Computed values

Crystal  Symmetry  System  experimental value  Functional  Result
HgIrF6  R-3  -  -  HSE06  calculated E<sub>gap</sub> 1.98 eV
tetragonal yttrium platinum borocarbide (YPt<sub>2</sub>B<sub>2</sub>C)  I4/mmm  +2% uniaxial strain along [001]  unstrained YPt2B2C (I4/mmm): a = 3.79, c = 10.71 Å  r²SCAN  lattice parameter along the a axis 3.758 angstrom; unit cell dimension c 11.02 angstrom; mass density 10.94 g/cm3; mean nearest-neighbour distance 1.942 angstrom; distance from carbon to the closest atom in its first coordination shell 1.487 angstrom; longest C–X distance (X = first-shell neighbor) 1.487 angstrom
rhombohedral Cu<sub>3</sub>NbS<sub>3</sub>Se  R3m  -  -  r²SCAN  harmonic mean of the directional hole effective masses 0.742 mₑ
monoclinic Sr<sub>4</sub>MgZnSb<sub>4</sub>  Cm  +1.5% biaxial strain in the (001) plane, other dimensions held  -  evGW0@r²SCAN  calculated minimum direct energy gap 1.437 eV